Simulation summary

MgZn3S4 in P-43m; evGW0 from r2SCAN; minimum direct band gap (evGW0): 4.24 eV; vs experimental value: Zn0.75Mg0.25S (alloy, P63mc): band gap = 3.95 eV (film, 300 K, optical transmission)
Zn<sub>3</sub>CdTe<sub>4</sub> in P-43m, cubic; evGW0 from r2SCAN; minimum direct band gap (evGW0): 2.40 eV
AlIn<sub>2</sub>AsSe<sub>3</sub> in Cm, monoclinic; evGW0 from r2SCAN; minimum direct band gap (evGW0): 1.82 eV
CaSc2S4 in Pnma; evGW0 from r2SCAN; minimum direct band gap (evGW0): 3.10 eV
Mg4(CN2)N2 in Pnma; evGW0 from r2SCAN; minimum direct band gap (evGW0): 4.07 eV
Sc<sub>2</sub>SrS<sub>4</sub> in Pnma, orthorhombic; evGW0 from r2SCAN; minimum direct band gap (evGW0): 3.17 eV
PtSiSb in Pbca; evGW0 from r2SCAN; minimum direct band gap (evGW0): 0.55 eV
ZnCd<sub>2</sub>Se<sub>3</sub> in Imm2, orthorhombic; evGW0 from r2SCAN; minimum direct band gap (evGW0): 2.04 eV; vs experimental value: ZnCd2Se3 (alloy, P63mc): band gap = 1.99 eV (295 K, photoluminescence)
chalcopyrite AlAgS<sub>2</sub> in I-42d, tetragonal; evGW0 from r2SCAN; minimum direct band gap (evGW0): 3.67 eV; vs experimental value: band gap = 3.19 eV (the energy of the direct band-edge exciton, at 300 K, by thermoreflectance spectroscopy, on a single crystal)
Ta<sub>2</sub>Zn<sub>3</sub>O<sub>8</sub> in C2/c, monoclinic; evGW0 from r2SCAN; minimum direct band gap (evGW0): 6.18 eV; vs experimental value: band gap = 4.5 eV (powder, UV-Vis diffuse reflectance)
MgAg<sub>2</sub>GeTe<sub>4</sub> in I-4, tetragonal; evGW0 from r2SCAN; minimum direct band gap (evGW0): 1.31 eV
InGeSe in R-3m, rhombohedral; evGW0 from r2SCAN; minimum direct band gap (evGW0): 0.87 eV